Computed values

Within PET-OMAD-S (machine-learned potential), zircon-type LuPO<sub>4</sub> in I4<sub>1</sub>/amd (at 10 GPa) is found to have a volume per atom of 10.9 Å^3/atom. In the lab, LuPO4 (I41/amd) at ambient pressure shows a volume of 11.44 Å³/atom (298 K, diffraction).

BaSrZr<sub>2</sub>O<sub>6</sub> in Amm2 was studied in GGA-PBEsol, where its volume per atom equals 14.4 Å^3/atom.

Within PET-OMAD-S (machine-learned potential), HfZrSe<sub>4</sub> in P-4m2 is found to have a volume per atom of 23.2 Å^3/atom.

Within GGA-PBEsol, Zr<sub>5</sub>CN<sub>4</sub> in C2/m is found to have a volume per atom of 12.0 Å^3/atom.

Within GGA-PBEsol, Cu2ZrSb2 in P-3m1 is found to have a volume per atom of 20.0 Å^3/atom.

Within SevenNet-l3i5 (machine-learned potential), YLu2AlN4 in R3m is found to have a volume per atom of 12.5 Å^3/atom.

Ta<sub>12</sub>Pt<sub>2</sub>AgAl in P2/m was studied in GGA-PBE, where its volume per atom equals 17.6 Å^3/atom.

CaTaSbO<sub>6</sub> in F-43m was studied in GGA-PBE, where its volume per atom equals 13.9 Å^3/atom.

BaCdAsF in P4/nmm was studied in RPBE, where its volume per atom equals 25.3 Å^3/atom.

Within GGA-PBEsol, rutile TiO2 in P42/mnm is found to have a volume per atom of 10.3 Å^3/atom. In the lab, TiO2 (P42/mnm) shows a volume of 10.39 Å³/atom (diffraction).

Within SevenNet-l3i5 (machine-learned potential), PtPb<sub>2</sub> in P31m is found to have a volume per atom of 27.2 Å^3/atom.

Within r2SCAN meta-GGA, Na2H3CO4F in P21/m (+2% biaxial strain in the (010) plane) is found to have a volume per atom of 9.9 Å^3/atom.

Se in P3<sub>1</sub>21 was studied in SCAN (remark: doubtful: it relaxed to a cell whose proportions differ from the given one's by over 8%), where its volume per atom equals 28.2 Å^3/atom. Measurements on it find a volume of 27.10 Å³/atom (diffraction).

InSn in Cmme was studied in rev-vdW-DF2, where its volume per atom equals 28.5 Å^3/atom.

WMo<sub>3</sub>O<sub>12</sub> in Pm (-1.5% uniaxial strain along [100]) was studied in rVV10, where its volume per atom equals 12.8 Å^3/atom.

TiNiGe<sub>2</sub> in Pmn2<sub>1</sub> was studied in GGA-PBE, where its volume per atom equals 15.2 Å^3/atom.

Within PBE+D3(BJ), AuSbS2 in P4mm (-1.2% uniaxial strain along [110]) is found to have a volume per atom of 21.4 Å^3/atom.

Within GGA-PBEsol, Hf<sub>2</sub>Ti<sub>2</sub>VN<sub>5</sub> in I4/mmm (+1% biaxial strain in the (001) plane) is found to have a volume per atom of 10.3 Å^3/atom.

BaAg<sub>2</sub>As<sub>2</sub> in I4/mmm (+4.5% uniaxial strain along [100]) was studied in GGA-PBEsol, where its volume per atom equals 23.1 Å^3/atom. When unstrained BaAg2As2 (I4/mmm) is measured, the volume is 23.02 Å³/atom (295 K, diffraction).

Hf<sub>3</sub>N<sub>2</sub> in R3m was studied in PET-OMat-S (machine-learned potential), where its volume per atom equals 14.0 Å^3/atom.

Within MACE-MPA-0 (machine-learned potential), CuGaOTe in P3m1 (at 4.5 GPa) is found to have a volume per atom of 17.8 Å^3/atom.

Within PET-MAD-S 1.6 (machine-learned potential), Si<sub>2</sub>CGe in P-4m2 is found to have a volume per atom of 14.9 Å^3/atom.

Within PET-OMAD-S (machine-learned potential), HfNbN<sub>2</sub> in P-6m2 is found to have a volume per atom of 10.9 Å^3/atom.

zinc-blende CdTe in F-43m was studied in GGA-PBEsol, where its volume per atom equals 34.3 Å^3/atom. As measured, CdTe (F-43m) has a volume of 34.01 Å³/atom (diffraction).

Ge7Si in C2/m (+1% biaxial strain in the (001) plane) was studied in PET-OMAD-S (machine-learned potential), where its volume per atom equals 22.7 Å^3/atom.

Within optB88-vdW, Hg<sub>5</sub>Se<sub>4</sub>Te in I-4m2 is found to have a volume per atom of 32.4 Å^3/atom.

In<sub>3</sub>Al<sub>4</sub>P<sub>3</sub>As<sub>4</sub> in R3m was studied in GFN1-xTB (tight binding), where its volume per atom equals 23.5 Å^3/atom.

Within PET-OMat-S (machine-learned potential), Mn<sub>3</sub>Fe<sub>3</sub>Ni<sub>4</sub> in P4/mmm (+2.4% uniaxial strain along [110]) is found to have a volume per atom of 11.3 Å^3/atom.

Within SevenNet-0 (machine-learned potential), Pb2CaFeO4 in Pmmm is found to have a volume per atom of 16.1 Å^3/atom.

Within GGA-PBEsol, monoclinic Hf2TiMoO8 in Cm is found to have a volume per atom of 13.4 Å^3/atom.

Within MACE-MPA-0 (machine-learned potential), La<sub>3</sub>GdPt<sub>4</sub>Bi<sub>4</sub> in P-43m is found to have a volume per atom of 27.4 Å^3/atom.

VNb<sub>2</sub>TaC<sub>4</sub> in R3m (+1.5% uniaxial strain along [0001]) was studied in GGA-PBE, where its volume per atom equals 10.8 Å^3/atom.